| Formula | Space group | System | experiment | Theory | Computed Eg [eV] |
|---|---|---|---|---|---|
| Mg₂AgGaTe₄ | I4̄2m, No. 121 | [001] axis strained uniaxially by +3% | - | hybrid DFT (HSE06) | 2.1 |
| 2H-MoTe₂ | P6₃/mmc, No. 194 | - | band gap = 1.0 eV (single crystal, resistivity versus temperature) | DFT (r2SCAN) | 0.9 |
| Ti2ZrVGe2 | P-4m2 | - | - | r²SCAN+rVV10 | 0.0 |
| HfNiP | P6̄m2, No. 187 | +1.2% (0001) biaxial strain | - | DFT (r2SCAN) | 0.0 |
| CsNa₂Au₃Bi₂ | R3̄m, No. 166 | - | - | hybrid DFT (HSE06) | 0.5 |
| BaMg₂Si₂ | I4/mmm, No. 139 | - | - | WC | 0.0 |
| WSSe | R3m, No. 160 | - | WSSe (R3m): optical gap = 1.77 eV (film, 1 layer, 295 K, micro-photoluminescence peak) | B3LYP | 1.9 |
| ordered BeCdSe₁.₅Te₀.₅ | Pm, No. 6 | - | - | hybrid DFT (HSE06) | 1.5 |
| SnBi4S7 | P-3m1 | -2.4% uniaxial strain along [11-20] | - | r²SCAN+rVV10 | 0.8 |
| CSe₂ | C2/c, No. 15 | - | - | HSE06+D3(BJ) | 2.5 |
| ordered Mg₀.₅Cd₁.₅GeO₄ | R3̄m, No. 166 | - | - | hybrid DFT (HSE06) | 2.7 |
| SrGdAu₂Ga₂ | P3̄m1, No. 164 | - | - | hybrid DFT (HSE06) | 0.0 |
| Na3Ag3As2 | R-3m | - | - | GW (G0W0@r²SCAN) | 0.6 |
| ZrPtCu₂ | P4/mmm, No. 123 | - | - | hybrid DFT (HSE06) | 0.0 |
| SrC₂ | P4₂/mnm, No. 136 | - | - | mBJ | 3.4 |
| VIr₂Rh | P4/mmm, No. 123 | +1% (110) biaxial strain | - | hybrid DFT (HSE06) | 0.0 |